{"compound": "Mn3RhPd2", "space_group": "C2/m, No. 12", "method": "r2SCAN meta-GGA", "remark": "the magnetic order is undecided", "maximum local magnetic moment [μ_B]": 4.10, "μ0M [T]": 0.00, "magnitude of the spin polarisation of the Fermi-level density of states [%]": 0.00, "ferromagnetic stabilization energy relative to the lowest competing magnetic order [meV per magnetic atom]": -63}
{"compound": "Be2CrTe3", "space_group": "P2/m", "method": "r2SCAN meta-GGA", "maximum local magnetic moment [μ_B]": 3.70, "μ0M [T]": 0.00, "ferromagnetic stabilization energy relative to the lowest competing magnetic order [meV per magnetic atom]": -15.7}
{"compound": "NiAs2O6", "space_group": "P-31m, No. 162", "method": "r2SCAN+U", "maximum local magnetic moment [μ_B]": 1.75, "μ0M [T]": 0.00, "ferromagnetic stabilization energy relative to the lowest competing magnetic order [meV per magnetic atom]": -6, "experimental value": "ordered moment = 2.11 μB (for Ni, neutron powder diffraction)"}
{"compound": "HfV3O6", "space_group": "P1", "method": "r2SCAN+U", "remark": "the magnetic order is undecided", "maximum local magnetic moment [μ_B]": 1.87, "μ0M [T]": 0.00}
{"compound": "K8TaMo7O24", "space_group": "P4/mmm, No. 123", "method": "r2SCAN meta-GGA", "remark": "the magnetic order is undecided", "maximum local magnetic moment [μ_B]": 0.06, "μ0M [T]": 0.01, "magnitude of the spin polarisation of the Fermi-level density of states [%]": 1, "ferromagnetic stabilization energy relative to the lowest competing magnetic order [meV per magnetic atom]": 0.0}
{"compound": "Cu2Pd3O8", "space_group": "C2/m, No. 12", "method": "r2SCAN+U", "maximum local magnetic moment [μ_B]": 0.69, "μ0M [T]": 0.00, "ferromagnetic stabilization energy relative to the lowest competing magnetic order [meV per magnetic atom]": -37}
{"compound": "Heusler Rh2MnGe", "method": "r2SCAN meta-GGA", "maximum local magnetic moment [μ_B]": 3.87, "μ0M [T]": 1.06, "magnitude of the spin polarisation of the Fermi-level density of states [%]": 86, "ferromagnetic stabilization energy relative to the lowest competing magnetic order [meV per magnetic atom]": 153, "experimental value": "saturation moment per atom = 1.07 μB (L2_1)"}
{"compound": "Fe3Zn", "space_group": "Pm-3m, No. 221", "method": "revTPSS", "maximum local magnetic moment [μ_B]": 2.46, "μ0M [T]": 1.82, "magnitude of the spin polarisation of the Fermi-level density of states [%]": 3, "ferromagnetic stabilization energy relative to the lowest competing magnetic order [meV per magnetic atom]": 80}
{"compound": "LaGd2AcCu2TiO10", "space_group": "P21, No. 4", "method": "r2SCAN+U", "maximum local magnetic moment [μ_B]": 6.84, "μ0M [T]": 0.00, "ferromagnetic stabilization energy relative to the lowest competing magnetic order [meV per magnetic atom]": -80.8}
{"compound": "NiCrTiS4", "space_group": "Imma, No. 74", "method": "r2SCAN meta-GGA", "maximum local magnetic moment [μ_B]": 2.70, "μ0M [T]": 0.19, "magnitude of the spin polarisation of the Fermi-level density of states [%]": 76, "ferromagnetic stabilization energy relative to the lowest competing magnetic order [meV per magnetic atom]": 12}
{"compound": "NbVO4", "space_group": "P2/c, No. 13", "method": "r2SCANh", "maximum local magnetic moment [μ_B]": 1.51, "μ0M [T]": 0.00, "ferromagnetic stabilization energy relative to the lowest competing magnetic order [meV per magnetic atom]": -12}
{"compound": "Y3Mg", "space_group": "R-3m, No. 166", "method": "r2SCAN meta-GGA", "remark": "the magnetic order is undecided", "maximum local magnetic moment [μ_B]": 0.63, "μ0M [T]": 0.18, "magnitude of the spin polarisation of the Fermi-level density of states [%]": 18, "ferromagnetic stabilization energy relative to the lowest competing magnetic order [meV per magnetic atom]": 3.5}
{"compound": "CuMg(SO4)2", "space_group": "P21/c, No. 14", "method": "r2SCAN+U", "maximum local magnetic moment [μ_B]": 0.75, "μ0M [T]": 0.00, "ferromagnetic stabilization energy relative to the lowest competing magnetic order [meV per magnetic atom]": -7}
{"compound": "InCrTe2", "space_group": "P-3m1", "method": "r2SCAN meta-GGA", "maximum local magnetic moment [μ_B]": 3.40, "μ0M [T]": 0.00, "magnitude of the spin polarisation of the Fermi-level density of states [%]": 0.00, "ferromagnetic stabilization energy relative to the lowest competing magnetic order [meV per magnetic atom]": -11}
{"compound": "MnPd3O8", "space_group": "R-3m, No. 166", "method": "HSE06 hybrid DFT", "maximum local magnetic moment [μ_B]": 2.64, "μ0M [T]": 0.00, "ferromagnetic stabilization energy relative to the lowest competing magnetic order [meV per magnetic atom]": -11}
{"compound": "cobalt monoboride (CoB)", "space_group": "Cmcm, No. 63", "method": "r2SCAN meta-GGA", "remark": "the magnetic order is undecided", "maximum local magnetic moment [μ_B]": 0.24, "μ0M [T]": 0.00, "magnitude of the spin polarisation of the Fermi-level density of states [%]": 0.00, "ferromagnetic stabilization energy relative to the lowest competing magnetic order [meV per magnetic atom]": -0.3}
{"compound": "CrTi3O3N3", "space_group": "R3, No. 146", "method": "r2SCAN meta-GGA", "maximum local magnetic moment [μ_B]": 2.34, "μ0M [T]": 0.00, "ferromagnetic stabilization energy relative to the lowest competing magnetic order [meV per magnetic atom]": -6.1}
{"compound": "Ti6CoIr", "space_group": "Pm-3, No. 200", "method": "r2SCAN meta-GGA", "maximum local magnetic moment [μ_B]": 0.98, "μ0M [T]": 0.22, "magnitude of the spin polarisation of the Fermi-level density of states [%]": 9}
{"compound": "Cr6AlSi2B6", "space_group": "Cmmm", "method": "r2SCAN meta-GGA", "remark": "the magnetic order is undecided", "maximum local magnetic moment [μ_B]": 0.27, "μ0M [T]": 0.00, "magnitude of the spin polarisation of the Fermi-level density of states [%]": 0.00, "ferromagnetic stabilization energy relative to the lowest competing magnetic order [meV per magnetic atom]": -1.6}
{"compound": "Be11CrO12", "space_group": "P42/mmc, No. 131", "method": "r2SCAN+U", "maximum local magnetic moment [μ_B]": 2.75, "μ0M [T]": 0.00, "ferromagnetic stabilization energy relative to the lowest competing magnetic order [meV per magnetic atom]": -519}
{"compound": "V3Co2PN", "space_group": "P3m1, No. 156", "method": "r2SCAN meta-GGA", "remark": "the magnetic order is undecided", "maximum local magnetic moment [μ_B]": 2.09, "μ0M [T]": 0.55, "magnitude of the spin polarisation of the Fermi-level density of states [%]": 14, "ferromagnetic stabilization energy relative to the lowest competing magnetic order [meV per magnetic atom]": 0.0}
{"compound": "ScMo(BO3)2", "space_group": "R-3", "method": "r2SCAN meta-GGA", "maximum local magnetic moment [μ_B]": 1.77, "μ0M [T]": 0.00, "ferromagnetic stabilization energy relative to the lowest competing magnetic order [meV per magnetic atom]": -10}
{"compound": "Ag4NiMnAl2O8", "space_group": "P2/m", "method": "r2SCAN+U", "remark": "the magnetic order is undecided", "maximum local magnetic moment [μ_B]": 2.66, "μ0M [T]": 0.06, "ferromagnetic stabilization energy relative to the lowest competing magnetic order [meV per magnetic atom]": -23}
{"compound": "Cs2CoSnO4", "space_group": "I-4, No. 82", "method": "r2SCAN+U", "remark": "the magnetic order is undecided", "maximum local magnetic moment [μ_B]": 2.50, "μ0M [T]": 0.00, "ferromagnetic stabilization energy relative to the lowest competing magnetic order [meV per magnetic atom]": 0.0}
{"compound": "CrGeS3", "space_group": "R-3, No. 148", "method": "r2SCAN+rVV10", "maximum local magnetic moment [μ_B]": 2.75, "μ0M [T]": 0.00, "ferromagnetic stabilization energy relative to the lowest competing magnetic order [meV per magnetic atom]": -4}
{"compound": "NiTaVO6", "space_group": "C2/m, No. 12", "method": "r2SCAN meta-GGA", "maximum local magnetic moment [μ_B]": 1.62, "μ0M [T]": 0.00, "ferromagnetic stabilization energy relative to the lowest competing magnetic order [meV per magnetic atom]": -8}
{"compound": "Pa2Fe3Co", "space_group": "Pmna, No. 53", "method": "r2SCAN meta-GGA", "remark": "the magnetic order is undecided", "maximum local magnetic moment [μ_B]": 2.48, "μ0M [T]": 0.04, "magnitude of the spin polarisation of the Fermi-level density of states [%]": 4}
{"compound": "TaNbMoB6", "space_group": "P-6m2, No. 187", "method": "r2SCAN meta-GGA", "remark": "the magnetic order is undecided", "maximum local magnetic moment [μ_B]": 0.32, "μ0M [T]": 0.00, "magnitude of the spin polarisation of the Fermi-level density of states [%]": 0.00, "ferromagnetic stabilization energy relative to the lowest competing magnetic order [meV per magnetic atom]": -3}
{"compound": "Bi3Rh3O11", "space_group": "Pn-3, No. 201", "method": "r2SCAN meta-GGA", "remark": "the magnetic order is undecided", "maximum local magnetic moment [μ_B]": 0.34, "μ0M [T]": 0.00, "magnitude of the spin polarisation of the Fermi-level density of states [%]": 0.00, "ferromagnetic stabilization energy relative to the lowest competing magnetic order [meV per magnetic atom]": -9}
{"compound": "Gd2Hf4O11", "space_group": "Cm, No. 8", "method": "r2SCAN meta-GGA", "maximum local magnetic moment [μ_B]": 6.83, "μ0M [T]": 0.00, "ferromagnetic stabilization energy relative to the lowest competing magnetic order [meV per magnetic atom]": -1}
{"compound": "CuNi3O7", "space_group": "P-1", "method": "r2SCAN meta-GGA", "maximum local magnetic moment [μ_B]": 0.98, "μ0M [T]": 0.00, "ferromagnetic stabilization energy relative to the lowest competing magnetic order [meV per magnetic atom]": -3}
{"compound": "Ag2BiNi2V3O12", "space_group": "I41/acd, No. 142", "method": "r2SCAN+U", "remark": "the magnetic order is undecided", "maximum local magnetic moment [μ_B]": 1.70, "μ0M [T]": 0.00, "ferromagnetic stabilization energy relative to the lowest competing magnetic order [meV per magnetic atom]": -1}